Calculated properties

* Hf2Cr2C3 (space group R3m, No. 160), neutral C vacancy (VC) (next to 3 Cr), supercell of 28 atoms: PBEsol (remark: doubtful) D(E) averaged from about 0.4 eV below to about 0.4 eV above E_F 0.539 states/eV per atom, cell spin magnetic moment 0.000 μ_B, largest atomic spin magnetic moment 0.000 μ_B
* Al3Hf4 (space group P6/mmm, No. 191), +3% biaxial strain in the (0001) plane: PBEsol unit cell dimension a 5.466 Å, cell length c 5.280 Å; vs measured: unstrained Al3Hf4 (P6/mmm): a = 5.334, c = 5.429 Å (powder)